We ran Tersoff (force field) on alpha-quartz SiO2 (space group P3221) (+1.2% uniaxial strain along [0001]) and found that its cell volume per atom is 13.8 Å^3/atom. Measurements on unstrained SiO2 (P3121) find a volume of 12.58 Å³/atom (diffraction).